In5GaNAs5 (P3m1) by MACE-MPA-0 (machine-learned potential) => formation energy -0.1 eV/atom
Rb6ClBr5 (C2/m), +0.5% biaxial strain in the (100) plane by r²SCAN+D4 => calculated smallest direct gap 4.899 eV
copper tantalum sulfide (Cu3TaS4) (P-43m), at the lattice parameters of Cu3TaSe4 by PBE0 => calculated smallest direct gap 4.240 eV
Ta2Si3C4Ge (P3m1) by LAK (remark: doubtful: it includes the strain energy of another functional's geometry) => formation energy 0.0 eV/atom
TiHf3S8 (I-42m) by DFT (PBEsol) => lattice constant a 6.095 Å, lattice constant c 12.66 Å, density 5.931 g/cm³, mean distance to the nearest neighbour 2.424 Å, shortest distance from Hf to its first shell of neighbours 2.488 Å, longest distance from Hf to its first shell of neighbours 2.639 Å
GeSi2N4 (P21/m), 5 GPa by vdW-DF-C09 => hole mass (harmonic mean over directions) 1.068 m_e
CuGaS2 (R3m) by DFT (PBE) => volume 18 Å³/atom [expt.: CuGaS2 (I-42d): volume = 18.75 Å³/atom (diffraction)]
TiSi3O8 (Cmmm) by DFT (PBEsol) => volume 8 Å³/atom